With DFT-LDA, we obtain for diamond cubic elemental silicon a volume of 19.6 A^3/atom. Experimentally, it has a volume of 20.02 Å³/atom (298 K, diffraction).
Calculations on a two-dimensional structure of HfZr$_3$Sn$_4$Se$_{16}$ with GGA-PBEsol yield a vacuum work function of 5.88 eV.
With SevenNet-l3i5+D3(BJ) (machine-learned potential), we obtain for α-cristobalite SiO2 (P41212) a heat of formation of -2.81 eV atom⁻¹. Experimentally, SiO2 (P41212) has a formation enthalpy of -3.14 eV/atom (α-cristobalite, 298 K).
Calculations on a two-dimensional structure of Al$_3$BN$_4$ with LAK yield a CBM depth below vacuum of 2.26 eV.
With GGA-PBEsol, we obtain for a (11-20)-oriented AuAg surface (P-6m2) (8.6 Å film) an average distance from each atom to its closest neighbor of 2.772 Å, a vertical distance between the film's topmost and bottommost nuclei of 7.077 Å and a minimum atomic pair distance r$_{min}$ of 2.717 Å.
Calculations on a sheet of NbSe2 (P63/mmc) (2 layers) with GGA-PBE yield a density of states within about 0.2 eV of the Fermi energy of 0.757 states/eV per atom.
Calculations on BiSbSe$_2$Te (C2/m) with SevenNet-0+D3(BJ) (machine-learned potential) yield a lowest zone-center optical phonon frequency (negative if imaginary) of 30.00 cm-1.
Calculations on a neutral gallium vacancy (V$_{\mathrm{Ga}}$) in gallium(III) phosphide (I-4m2) (under +1.2% of biaxial strain in the (001) plane, 32-atom cell) with PBE+D3 (remark: doubtful: the moment doesn't fit the electron count, so bands are partly filled on this k-mesh) yield a cell spin magnetic moment of 1.851 μB and a largest atomic spin magnetic moment of 0.136 μB.
With GGA-PBE, we obtain for a neutral cadmium-on-magnesium antisite defect (Cd$_{\mathrm{Mg}}$) in Cd$_4$Mg$_2$S$_3$Se$_3$ (P-3m1) (36-atom cell, from the pure elements) a formation energy of 1.79 eV.
Calculations on Ta substituting for Nb in A15 Nb3Al (Pm-3n) (1 in 24) with GGA-PBEsol yield a lattice parameter a of 5.141 Å, a ⟨d$_{NN}$⟩ (dopant site, 14-fold coordination) of 2.979 Å and a relative change in mean atomic volume of 0.054 %.
With DFT-LDA, we obtain for a neutral gallium vacancy (V$_{\mathrm{Ga}}$) in LiRuGa$_4$ (P4/mmm) (24-atom cell, from the pure elements) (remark: doubtful: it includes the strain energy of another functional's geometry) a formation energy of 1.49 eV.
Calculations on SnGeTe$_2$ (Cm) with GGA-PBEsol yield a minimum atomic pair distance r$_{min}$ of 2.872 Å.
With GGA-PBE, we obtain for a (100)-oriented TiMoCu$_2$ surface (Pmn2$_1$) (4.4 Å film) an average distance from each atom to its closest neighbor of 2.442 Å, a vertical distance between the film's topmost and bottommost nuclei of 2.726 Å and a minimum atomic pair distance r$_{min}$ of 2.352 Å.
Calculations on a neutral interstitial hydrogen atom (H$_{\mathrm{i}}$) in calcium pernitride (I4/mmm) (24-atom cell, N-rich) with r2SCAN+D3(BJ) (remark: doubtful: it includes the strain energy of another functional's geometry) yield a formation energy of 0.77 eV.
With r²SCAN, we obtain for a neutral Ru vacancy in ZrRuNiSi2 (I-4m2) (25-atom cell) a density of states within about 0.4 eV of the Fermi energy of 0.430 states/eV per atom.
Calculations on a two-dimensional structure of BiSbI$_6$ with GGA-PBEsol yield an IP of 6.21 eV.